ordered Ga₀.₆₂₅In₀.₃₇₅N (P3m1, trigonal); PET-OMat-S (machine-learned potential); average volume per atom 13 Å^3/atom
B2 cesium chloride, +1.5% biaxial strain in the (110) plane; PET-OMAD-S+D3(BJ) (machine-learned potential); average volume per atom 32 Å^3/atom [experimental value: unstrained CsCl (Pm-3m): volume 34.84 Å³/atom (diffraction)]
Mg3Zn2O5 (R-3m), -1% uniaxial strain along [1-100]; rigid-ion Morse (force field); average volume per atom 9 Å^3/atom
ordered Sn₀.₅Ge₀.₂₅Si₀.₂₅Se₂ (Cmm2, orthorhombic); MACE-MPA-0 (machine-learned potential); average volume per atom 26 Å^3/atom
Pb₆S₅Se (C2/m, monoclinic), at 4 GPa; PET-OMat-S (machine-learned potential); average volume per atom 26 Å^3/atom
Nb₂Se₃ (P2₁/m, monoclinic), -2.4% uniaxial strain along [100]; PET-OMAD-S (machine-learned potential); average volume per atom 19 Å^3/atom [experimental value: unstrained Nb2Se3 (P21/m): volume 20.02 Å³/atom (diffraction)]
CoPt₂NiAl₄ (Pm, monoclinic); LDA; average volume per atom 13 Å^3/atom
Li₂AuBi (F4̄3m, cubic); r²SCAN+SOC; average volume per atom 19 Å^3/atom [experimental value: volume 18.38 Å³/atom (diffraction)]